GGA-PBE gives hcp rhenium (P6_3/mmc) (at 8 GPa) a cell volume per atom of 14.6 Å^3/atom. In experiments on Re (P63/mmc) at ambient pressure, the volume is 14.71 Å³/atom (diffraction).
GGA-PBEsol gives bcc niobium metal (-1% uniaxial strain along [110]) a cell volume per atom of 17.5 Å^3/atom. Measurements on unstrained Nb (Im-3m) find a volume of 18.56 Å³/atom (diffraction).
GGA-PBEsol predicts that K2PtCl6-type WRb2Cl6 has a cell volume per atom of 26.5 Å^3/atom. Measurements on it find a volume of 27.42 Å³/atom (293 K, diffraction).
DFT-LDA predicts that cubic ordered PbTe0.25S0.75 (Pm-3m) has a cell volume per atom of 27.1 Å^3/atom.
GGA-PBEsol predicts that tetragonal TiAl (titanium monoaluminide) (P4/nmm) (2 + 2 superlattice) has a cell volume per atom of 16.1 Å^3/atom.
PET-MAD-S 1.6 (machine-learned potential) predicts that CrB-type nickel monoboride (+3% biaxial strain in the (001) plane) has a cell volume per atom of 8.2 Å^3/atom. When unstrained NiB (Cmcm) is measured, the volume is 8.02 Å³/atom (diffraction).
GGA-PBEsol predicts that WMo3 (P2/m) has a cell volume per atom of 15.4 Å^3/atom.
LAK gives trigonal Al3AsSb2 (P3m1) (-3% uniaxial strain along [0001]) a cell volume per atom of 27.8 Å^3/atom.
PET-OMat-S (machine-learned potential) gives cubic AlRuTi2 (Fm-3m) a cell volume per atom of 15.4 Å^3/atom.
GGA-PBEsol predicts that wurtzite cadmium(II) selenide (-2% biaxial strain in the (0001) plane) has a cell volume per atom of 27.6 Å^3/atom. Experiment gives unstrained CdSe (P63mc) a volume of 28.05 Å³/atom (diffraction).
PET-MAD-S 1.6 (machine-learned potential) gives tetragonal B2AsSb (P-4m2) a cell volume per atom of 15.8 Å^3/atom.
DFT-LDA gives rhombohedral ordered Mg0.5Zn0.5O (R3m) (+1.5% biaxial strain in the (0001) plane) a cell volume per atom of 11.7 Å^3/atom.
PET-OMAD-S (machine-learned potential) gives NaCl-type zinc(II) selenide a cell volume per atom of 18.3 Å^3/atom. In experiments on ZnSe (F-43m), the volume is 22.76 Å³/atom (diffraction).
PET-MAD-S 1.6 (machine-learned potential) gives L12 trinickel silicide (at 1.5 GPa) a cell volume per atom of 10.3 Å^3/atom.
PET-OMat-S+D3(BJ) (machine-learned potential) predicts that cubic FeVSb (F-43m) has a cell volume per atom of 15.6 Å^3/atom.
PET-OMAD-S (machine-learned potential) predicts that rhombohedral ordered Zr0.5Ti0.5Ge (R-3m) has a cell volume per atom of 18.2 Å^3/atom.
PBE+D3(BJ) gives cubic Pb3Na (Pm-3m) a cell volume per atom of 28.5 Å^3/atom. Experiment gives it a volume of 28.93 Å³/atom (diffraction).
PET-OMAD-S (machine-learned potential) predicts that hexagonal diamond elemental tin (P6_3/mmc) has a cell volume per atom of 34.8 Å^3/atom. As measured, Sn (I41/amd) has a volume of 27.06 Å³/atom (298 K, diffraction).
DFT-LDA predicts that antifluorite dimagnesium stannide (Fm-3m) has a cell volume per atom of 24.6 Å^3/atom. Measurements on it find a volume of 25.80 Å³/atom (diffraction).
MACE-MPA-0 (machine-learned potential) gives hexagonal TiS (titanium(II) sulfide) (P-6m2) a cell volume per atom of 15.0 Å^3/atom. Experiment gives TiS (R-3m) a volume of 14.86 Å³/atom (diffraction).
PET-MAD-S 1.6 (machine-learned potential) gives RuRh (P-3m1) a cell volume per atom of 13.6 Å^3/atom.
EAM (force field) predicts that hexagonal Ag3Ni (P-6m2) has a cell volume per atom of 15.9 Å^3/atom.
GGA-PBE predicts that trigonal LaYO3 (lanthanum yttriate) (P3m1) has a cell volume per atom of 15.2 Å^3/atom.
PET-OMAD-S (machine-learned potential) gives rhombohedral AlInSc2N4 (R-3m) a cell volume per atom of 10.8 Å^3/atom.
PET-OMat-S (machine-learned potential) gives Ti2CSn MAX phase a cell volume per atom of 15.1 Å^3/atom.
GGA-PBEsol gives Al (Fm-3m) a cell volume per atom of 16.2 Å^3/atom. Experimentally, it has a volume of 16.60 Å³/atom (diffraction).
vdW-DF-cx gives AlB2-type zirconium boride (P6/mmm) a cell volume per atom of 10.2 Å^3/atom. Experiment gives ZrB2 (P6/mmm) a volume of 10.18 Å³/atom (diffraction).
GFN1-xTB (tight binding) gives CaF2-type cobalt disilicide (at 8 GPa) a cell volume per atom of 13.1 Å^3/atom. Experiment gives CoSi2 (Fm-3m) at ambient pressure a volume of 12.87 Å³/atom (diffraction).
GGA-PBEsol predicts that AlB2-type titanium diboride has a cell volume per atom of 8.4 Å^3/atom. Measurements on it find a volume of 8.55 Å³/atom (diffraction).
GGA-PBE predicts that alpha-nickel monosulfide has a cell volume per atom of 13.4 Å^3/atom. When NiS (P63/mmc) is measured, the volume is 13.71 Å³/atom (300 K, diffraction).
GFN1-xTB (tight binding) predicts that In2PAs (P3m1) has a cell volume per atom of 27.2 Å^3/atom.
r²SCAN gives rutile-type silicon dioxide (at 4 GPa) a cell volume per atom of 7.7 Å^3/atom. When SiO2 (P42/mnm) at ambient pressure is measured, the volume is 7.77 Å³/atom (diffraction).